Computed values

| Compound | Space group | Method | Average volume per atom [A^3/atom] | lab value |
|---|---|---|---|---|
| FeB4 | Immm | hybrid DFT (HSE06) | 7 | FeB4 (Pnnm): volume 7.28 Å³/atom (diffraction) |
| MnIrPtAl | F-43m | hybrid DFT (HSE06) | 14 | - |